DFT results

[a hydrogen-like model (on r2SCAN+rVV10's band mass)] SnGe7Te8 (R3m), interstitial F (remark: a hydrogen-like estimate): acceptor ionization energy ΔE_A from the valence band edge = 0.00 eV, deepest defect level measured from the nearest band edge = 0.00 eV
[the study of doping limits (r2SCAN+rVV10, against HSE06's band edges)] InSbTe3 (R3m): n-type doping limit below the conduction band minimum = -0.14 eV, VBM-referenced Fermi energy at the hole-doping limit = -0.28 eV
[RPBE] Zr5N4 (No. 164), (10-13) surface: RPBE-calculated adsorption energy E_ads for CO = -2.568 eV
[HSE06] TlZnAsO4 (No. 4): net magnetic moment μ = 0.00 Bohr magnetons per atom
[derived from HSE06, and from the study of doping limits (r2SCAN+rVV10, against HSE06's band edges)] SbSe2 (C2/m): energy span from the hole-doping limit to the electron-doping limit = 1.06 eV
[r²SCAN] YMg2Ga4 (No. 71): bulk modulus B = 66 GPa
[r²SCAN] MgCd4O5 (No. 82): volume per atom = 15.2 Å³ per atom
[r²SCAN] Ti4N (No. 221): largest atomic magnetic moment = 0.69 Bohr magnetons, μ_0M = 0.00 T, modulus of the electron spin polarization P(E_F) = 0.00 %, FM stabilisation energy against the most favourable competing order = -10 meV per magnetic atom
[HSE06] Ca3SnTe4 (No. 123): calculated band-gap energy = 0.98 eV
[BEEF-vdW, on RPBE's structures] L12 Fe3Pt, (111) surface: O adsorption energy (BEEF-vdW) = -0.81 eV
[r2SCAN+U] Co16SiO3(CO3)15 (No. 155): net magnetic moment μ = 0.00 Bohr magnetons per atom
[r²SCAN] La5In2Ge (No. 140): volume per atom = 32.2 Å³ per atom
[r²SCAN] Mg5SeS4 (No. 166) (remark: or more): highest hole effective mass in any crystal direction = 50 m_e
[a learned potential (on structures that it relaxed and DFT didn't)] pyrophanite (MnTiO3) (R-3), ion: Cu, by: interstitial, directions: 1: MLFF-predicted migration energy E_m of Cu_i along the easiest route = 0.641 eV
[r²SCAN] AgBi5Nb4O18 (Cm): clamped-ion permittivity ε_∞ computed with the r2SCAN functional = 5.85
[HSE06] Rb3OCl (No. 62): calculated minimum direct band gap = 2.80 eV
[r²SCAN] MgPdF6 (No. 148): volume per atom = 12.0 Å³ per atom [measured: volume = 12.06 Å³/atom (diffraction)]
[r2SCANh] WCd8Ge7P16 (No. 82): E_form = -0.14 eV/atom
[HSE06] α-aluminum orthoarsenate: calculated minimum direct band gap = 6.40 eV, calculated electronic band gap E_g with SOC included = 6.32 eV
[r2SCANh] defect chalcopyrite zinc aluminum selenide: calculated minimum direct band gap = 3.46 eV, calculated electronic band gap E_g with SOC included = 3.34 eV, density ρ = 4.28 g/cm3, ΔE vs. competing phases = -30 meV/atom [measured: band gap = 3.52 eV (13 K, optical energy gap), band gap = 3.52 eV (at 13 K, by optical spectroscopy, on a single crystal), density = 4.37 g/cm³ (chalcopyrite type)]
[the study of doping limits (r2SCAN, against HSE06's band edges)] Ga4GeSb2Te (No. 121): n-type doping limit below the conduction band minimum = 0.46 eV, VBM-referenced Fermi energy at the hole-doping limit = -0.05 eV
[r²SCAN] Mo2AlSi3 (No. 99): density ρ = 6.09 g/cm3, ΔE vs. competing phases = 39 meV/atom, cohesion energy = 5.21 eV/atom, total DOS at the Fermi energy = 0.43 per eV per atom
[HSE06+D3] α-PbF2 (Pnma): E_form = -2.38 eV/atom [measured: formation enthalpy = -664 kJ/mol (orthorhombic)]
[r2SCAN+rVV10] pentasulfur hexanitride (N6S5) (No. 15): modulus of rigidity = 9 GPa, Young's modulus (Y) = 22 GPa